HSE06+D3 gives silver mercury gallium telluride (AgHg2GaTe4) (space group Pm, no. 6) a total magnetic moment per atom of 0.00 μB/atom.
rev-vdW-DF2 gives niobium oxide dibromide (space group P-1, no. 2) a mass density of 4.85 g/cm³.
PBEsol, from the optical spectrum predicts that MgPd2Cd2 intermetallic (space group I4/mmm, no. 139) (wavelength: 633, thickness: 10) has an intraband plasma energy ħω_p of 7.01 eV.
DFT (r2SCAN) gives NaAgAs2S4 (space group P1) a low-frequency dielectric constant of 26.9.
In the lab, K2Pb2O3 (I213) shows a density of 5.98 g/cm³ (cubic). DFT (r2SCAN) predicts that potassium lead oxide (K2Pb2O3) (space group I213, no. 199) has a mass density of 5.95 g/cm³, an E_hull (compound itself excluded from the hull) of -55 meV per atom and a cohesive energy per atom of 3.69 eV per atom.
Experimentally, TlReO4 (phase not stated) has a density of 6.89 g/cm³. r2SCAN+rVV10 predicts that thallium perrhenate (space group Pnma, no. 62) has a mass density of 7.43 g/cm³, an E_hull (compound itself excluded from the hull) of 6 meV per atom and a cohesive energy per atom of 5.28 eV per atom.
hybrid DFT (HSE06) predicts that NaMn2SbSe (space group I4mm) has a calculated minimum vertical gap between the valence and conduction bands of 1.44 eV.
hybrid DFT (HSE06) gives lithium gallium nitride (LiGaN) (space group P-3m1, no. 164) a calculated Eg of 2.27 eV.
DFT (r2SCAN) gives VMnOs2 intermetallic (space group Fm-3m, no. 225) a formation enthalpy of -0.24 eV per atom.
DFT (r2SCAN) predicts that LiAuSn intermetallic (space group P63/mmc, no. 194) has a minimum ħω_p over polarizations of 5.64 eV.
r2SCAN+rVV10 gives boron monosulfide (space group P42/m, no. 84) a formation enthalpy of -0.42 eV per atom.
DFT (r2SCAN) gives lanthanum cadmium tin oxide (La2Cd3Sn3O12) (space group P1, no. 1) an electron effective mass of 0.31 m_0.
DFT (r2SCAN) gives cesium silver oxide (CsAgO) (space group I4/mmm, no. 139) a total magnetic moment per atom of 0.00 μB/atom.
r2SCAN, from the elastic constants predicts that BaB2S4 (space group I422, no. 97) has a longitudinal elastic wave velocity of the polycrystalline aggregate of 4.86 km/s, a polycrystalline transverse sound velocity of 2.70 km/s and a Debye temperature (TD) derived from the elastic tensor of 309 K.
DFT-PBEsol gives titanium monosulfide (space group P63/mmc, no. 194) an intrinsic coherence length ξ0 of 374 nm, a λ × mean-squared phonon energy of 370 meV², a London penetration depth λL in the clean limit of 70 nm and an electron-phonon-coupling-weighted log-average phonon energy of 24.1 meV.
r2SCAN+rVV10 gives PtNbNBr4 (space group C2, no. 5) a total magnetic moment per atom of 0.00 μB/atom.
DFT (r2SCAN) predicts that barium actinium silver oxide (BaAc2AgO5) (space group P4/mbm, no. 127) has a calculated Eg of 0.90 eV.
r2SCAN+rVV10 predicts that Rb2SnI2Br4 (space group I4/m, no. 87) has a mass density of 4.40 g/cm³, an E_hull (compound itself excluded from the hull) of 9 meV per atom and a cohesive energy per atom of 2.81 eV per atom.
As measured, DyBi2O4I (P4/mmm) has a volume of 18.23 Å³/atom (diffraction). self-consistent phonons (a learned potential corrected by PBEsol, on DFT's structure as the potential relaxed it when warm) predicts that DyBi2O4I (space group P4/mmm, no. 123) has an average atomic volume at 300 K calculated within SCPH on a PBEsol-corrected potential of 18.22 Å³/atom and an anharmonicity metric σA (SCPH, T = 300 K, relaxed with an MLFF corrected to the PBEsol level) of 0.28.
r2SCAN, of the electrons alone, at long wavelengths gives Rb2CaHfO4 (space group P2/c) a n of 1.849 and a refractive index anisotropy (Δn) of 0.074.
DFT (r2SCAN) gives AlB2-type vanadium diboride (space group P6/mmm, no. 191) a total magnetic moment per atom of 0.00 μB/atom.
r2SCAN+rVV10 predicts that TlNbOF4 (space group C2, no. 5) has an orientation-averaged dn/dp of 25.49 10⁻³ per GPa, a maximum stress-optic constant C of 18.45 per TPa, a max. AOFM for longitudinal acoustic waves of 53 10⁻¹⁵ s³/kg and a max. Brillouin FOM (n⁷p²/ρv) of 687.6 10⁻⁹ m² s/kg.
PBE, from the optical spectrum gives LiMgGa intermetallic (space group P-62m, no. 189) (wavelength: 250, thickness: 10) an intraband plasma energy ħω_p of 4.89 eV.
r2SCAN+D4 predicts that ScTeI (space group P21/m, no. 11) has an electron effective mass for density of states calculations of 2.79 m_0, a minimum interband spacing to the next-higher band over near-edge electron states of 0.00 eV, a minimum directional electron effective mass of 0.87 m_0, a heaviest principal electron mass of 5.97 m_0, an energy of the next band above the CBM at the same k-point, relative to the CBM of 0.07 eV and a valence-band DOS effective mass of 1.21 m_0.